First-principles data

| compound | space group | system | functional | remark | result | experimental value |
|---|---|---|---|---|---|---|
| SnHfS₃Se | P1̄ | substitutional N on the S site (site 1 of 3), 1 out of 12 | BEEF-vdW | doubtful: it includes the strain energy of another functional's geometry | substitutional energy 2.89 eV | - |
| BiLaTe | P4/nmm | substitutional Se on the Te site, 1 out of 8 | MS2 | doubtful: it includes the strain energy of another functional's geometry | substitutional energy -0.54 eV | - |
| fct PtCo | - | - | LDA | - | density of states within about 0.4 eV of the Fermi energy 1.310 states/eV per atom; spin polarization near the Fermi level -48.24 %; largest on-site spin moment 1.778 μ_B | ordered moment = 1.7 μB (for Co, on a powder) |
| AgPd₄Ti₃ | Pmma | substitutional Li on the Pd site (site 2 of 2), 1 out of 16 | PBEsol | - | density of states within about 0.4 eV of the Fermi energy 0.890 states/eV per atom; spin polarization near the Fermi level 4.28 %; total magnetization of the cell 2.615 μ_B; largest on-site spin moment 0.310 μ_B | - |